Calculated properties

La4As3 (I-43d), (211) facet
functional: DFT (r2SCAN)
specific surface energy: 0.9 J/m^2

Mo3RbSe3 (P6_3/m)
functional: HSE06 with spin-orbit coupling
E_g (HSE06+SOC): 0.39 eV
VBM spin splitting (HSE06): 0.000 meV
VBM k-linear spin-splitting strength (HSE06+SOC): 0.00 eV Å
HSE06 Rashba fraction of the VBM spin texture: 0.00 %
CB-edge spin splitting Δ_c from HSE06: 0.000 meV
linear spin-splitting coefficient at the conduction band minimum (HSE06): 0.00 eV Å

Cu4MgY (P6_3mc), (10-12) facet
functional: DFT (r2SCAN)
specific surface energy: 1.4 J/m^2

PdAl2O4 (palladium aluminate) (P2/m)
functional: r2SCAN+rVV10
D_calc: 5.24 g cm⁻³
formation energy ΔE_cp relative to the most competing phases: 49 meV/atom
cohesion energy: 5.86 eV per atom
N(E_F): 0.06 per eV per atom

RuNpMgO6 (P2_1)
functional: DFT (r2SCAN)
D_calc: 7.04 g cm⁻³
formation energy ΔE_cp relative to the most competing phases: 32 meV/atom
cohesion energy: 5.66 eV per atom

NiCu2O2 (C2/c)
functional: r2SCAN+U
D_calc: 5.77 g cm⁻³
formation energy ΔE_cp relative to the most competing phases: 168 meV/atom

MnGeO5B (P2_1/c)
functional: r2SCAN+U
E_form: -2.2 eV per atom

SnCo3Si (Pnma)
functional: DFT (r2SCAN)
calculated energy gap: 0.0 eV

NbCr2O6 (P2_1/c)
functional: r2SCAN+U
remark: the magnetic order is undecided
magnetic moment per atom: 0.6 μ_B/atom

YSbSe4 (Pnma)
functional: HSE06+D3
E_form: -1.1 eV per atom

Pb3(PO4)2 (P3)
functional: r2SCANh
mean atomic volume: 15 Å³/atom
measured: Pb3(PO4)2 (C2/c): volume = 13.93 Å³/atom (diffraction)

Fe2NiSe3 (Pmmn), double counting: fixed, kelvin: 600
functional: PBEsol+DMFT at 600 K with a fixed double counting, paramagnetic
PM-state E_gap (DMFT): 0.0 eV
long-lived local magnetic moment (DMFT): 1.80 Bohr magnetons
instantaneous local moment from dynamical mean-field theory: 2.45 Bohr magnetons